Computed values

orthorhombic barium titanium zirconium oxide Ba2TiZrO6 (Amm2); HSE06 hybrid DFT; calculated E_gap 4.4 eV [measured: Ba2TiZrO6 (alloy, Pm-3m): band gap 3.3 eV (diffuse reflectance)]
tetragonal Al4NSb3 (I-42m), +1.5% uniaxial strain parallel to [110]; r2SCAN meta-GGA; volume per atom 23 Å^3/atom
hexagonal Zr4InSiC2 (P-6m2); DFT-LDA; calculated E_gap 0.0 eV
trigonal zirconium hafnium aluminum carbide ZrHf3Al2C2 (P3m1), same cell size and shape as ZrNb3Al2C2; DFT (PBEsol) (remark: doubtful: the average over energy may be far from the value at the Fermi level itself, and can even change the other way); N(E) within ~0.2 eV of EF 0.381 states/eV per atom
tetragonal Zr-Ir-Zn compound ZrIr2Zn (P4/mmm), (110) biaxial strain, ε∥ = +1.5%, ε⊥ = 0; HSE12s (remark: without LO-TO splitting); top zone-centre optical mode 212 cm-1
orthorhombic V-Mo-Mn-Cr compound V6Mo3MnCr2 (Cmmm); HSE12s+SOC; N(E) within ~0.4 eV of EF 0.599 states/eV per atom
orthorhombic titanium zirconium oxide TiZrO4 (Pmc2_1); r2SCAN meta-GGA; formation energy per atom -3.4 eV/atom [measured: TiZrO4 (Pbcn): formation enthalpy -2024.1 kJ/mol (298 K)]
monoclinic strontium calcium cadmium sulfide SrCa4CdS6 (C2/m); AM05 (remark: doubtful: it includes the strain energy of another functional's geometry); formation energy per atom -1.8 eV/atom
rhombohedral potassium fluoride KF2 (R-3m); HSEsol; calculated E_gap 2.7 eV
rhombohedral cesium gold fluoride CsAuF6 (R-3), (10-10) biaxial strain, ε = -1%; SevenNet-l3i5 (machine-learned potential); total energy per atom referenced to zero strain 0.306 meV per atom; mean biaxial stress (tension positive) -0.250 GPa
monoclinic aluminum gallium telluride AlGaTe3 (Cc), (100) biaxial strain, ε = -2%; HSE06 hybrid DFT; lowest zone-center optical phonon frequency (negative if imaginary) 38.03 cm-1
cubic lithium tantalum sulfide Li3TaS4 (P-43m); PBEsol+SOC; hole effective mass (harmonic mean over directions) 2.055 m_0